Calculated properties

Sc2MnNi2 (C2/m) | DFT-PBEsol | DOS within ~0.4 eV of E_F 0.959 states/eV per atom | maximum atom-resolved spin moment 2.880 Bohr magnetons
rutile vanadium dioxide (P4_2/mnm, tetragonal) | DFT-r2SCAN | average volume per atom 9.7 Å3/atom [lab value: volume = 9.77 Å³/atom (diffraction)]
Y3Ru2In (P4/mmm), (101) surface, 9.8 Å film | DFT-PBEsol | work function Φ 3.65 eV
Zn3LaN3 (P6_3/mmc, hexagonal), Ga-for-Zn substitution (GaZn) (4-fold site), substitution level 1/18 | DD-r2SCANH | computed maximum gap around the Fermi energy 1.030 eV | maximum atom-resolved spin moment 0.102 Bohr magnetons
Ca2IrO4 (Cmmm) | DFT-PBEsol | DOS within ~0.4 eV of E_F 0.409 states/eV per atom
NiFe (I41/amd), (101) surface, 12.5 Å film | rev-vdW-DF2 (remark: doubtful: it includes the strain energy of another functional's geometry) | surface energy per unit area 2.78 J m⁻²
MoCr (Pm-3m), (110) surface, 6.3 Å film | MS-PBEl | work function Φ 4.60 eV
SnLi6Si2F18 (P3, trigonal) | DFT-PBEsol | E_form -3.02 eV atom⁻¹
gamma′-trinickel aluminide, neutral interstitial C atom (C_i), Ni-rich case, periodic cell with 32 atoms | PET-OMat-S (machine-learned potential) | formation enthalpy -0.26 eV
Ni3P (trinickel phosphide) (Cmcm, orthorhombic), (0 0 1) facet, 6.6 Å slab | OFR2 | work function Φ 3.93 eV
Co2CuPtNi3 (P-1) | DFT-HSE06 | DOS within ~0.4 eV of E_F 0.296 states/eV per atom | spin polarisation of the electronic states near the Fermi level -30.92 % | maximum atom-resolved spin moment 2.204 Bohr magnetons
Pd3Te4 (I4_1/amd, tetragonal), Pt-for-Pd substitution (PtPd) (4-fold site), substitution level 1/12 | DFT-HSE06 | DOS within ~0.4 eV of E_F 0.433 states/eV per atom
Ni5SiSe2, neutral Se vacancy (VSe) in a sheet, 32-atom simulation cell | DFT-PBEsol (remark: doubtful) | work function Φ 4.84 eV
SrHOI (P6_3mc, hexagonal), (11-20) facet, 4.2 Å slab | DFT-HSE06 | computed band gap 5.01 eV
FeSi-type ruthenium monosilicide (P2_13, cubic), Pd-for-Si substitution (PdSi), with 12.5% palladium | PBEsol+DMFT | maximum PM-phase persistent d-shell moment 0.134 Bohr magnetons | maximum instantaneous local moment of a d shell 1.472 Bohr magnetons
Ag2O3 (disilver trioxide) (Fdd2, orthorhombic), (1 1 0) facet, 4.0 Å slab | DFT-r2SCAN | work function Φ 6.29 eV
NiPtBa6 (P-31c, trigonal), Pd-for-Pt substitution (PdPt), substitution level 1/4 | DFT-PBEsol | DOS within ~0.4 eV of E_F 0.857 states/eV per atom
AuTa5 (Cmmm, orthorhombic), (1 0 0) facet, 6.9 Å slab | DFT-PBEsol | work function Φ 4.30 eV
BiTa3K2Cs2O12 (Fmmm, orthorhombic) | DFT-r2SCAN (remark: doubtful: the cell and its end members may not have kept one structure) | K4Ta3BiO12–Cs4Ta3BiO12 mixing energy (Im-3m endmembers as reference) 8.424 meV atom⁻¹
In4CuPd (I422, tetragonal), (1 0 0) facet, 13.2 Å slab | DFT-PBEsol | computed band gap 0.00 eV
Pd2Pt9Co (P4/mmm, tetragonal), Ru-for-Co substitution (RuCo), substitution level 1/4 | DFT-r2SCAN (remark: not the ground state; doubtful) | total spin magnetic moment of the cell 16.11 Bohr magnetons
MgSiPAs (Cc, monoclinic), (0 1 0) facet, 16.5 Å slab | DFT-HSE06 | ionization energy 5.76 eV
Sn2Au3Pd2 (C2/m, monoclinic) | HSE12s | DOS within ~0.2 eV of E_F 0.234 states/eV per atom
Al3Ni3PtCo (P4mm, tetragonal) | DFT-PBEsol | DOS within ~0.4 eV of E_F 0.712 states/eV per atom
Y2Ge5 (Pmmn, orthorhombic) | DFT-PBEsol | E_form -0.61 eV atom⁻¹
BaAl2S4 (Cccm) | DFT-r2SCAN | elastic Debye temperature θ_D 298.1 K
Ni2MoSi3 (R3m, rhombohedral), Nb-for-Mo substitution (NbMo), substitution level 1/4 | DFT-PBEsol | substitutional energy -0.87 eV
Ir3Cr (Pm-3m, cubic), (1 1 1) facet, 8.7 Å slab | BLYP | magnetic moment 0.32 Bohr magnetons per atom
AlGaNSb (Cc, monoclinic) | DFT-r2SCAN | a-axis length 7.501 Å | lattice constant b 7.494 Å | lattice parameter c 6.283 Å
NiB2SiO6 (R-3, rhombohedral), Fe-for-Ni substitution (FeNi), substitution level 1/7 | GAM | total spin magnetic moment of the cell 16 Bohr magnetons | maximum atom-resolved spin moment 3.764 Bohr magnetons
WC-type ruthenium monoboride, Zn-for-Ru substitution (ZnRu), with 25% zinc | DFT-r2SCAN | a-axis length 2.909 Å | lattice parameter c 2.805 Å | average bond length at the dopant site (6 nearest neighbors) 2.251 Å | relative change in volume per atom 2.348 %
AlYLa14 (P4/mmm, tetragonal), neutral La vacancy (VLa) (site 1 of 5), 32-atom supercell, elemental reference states | DFT-HSE06 (remark: doubtful: it includes the strain energy of another functional's geometry) | formation enthalpy 1.30 eV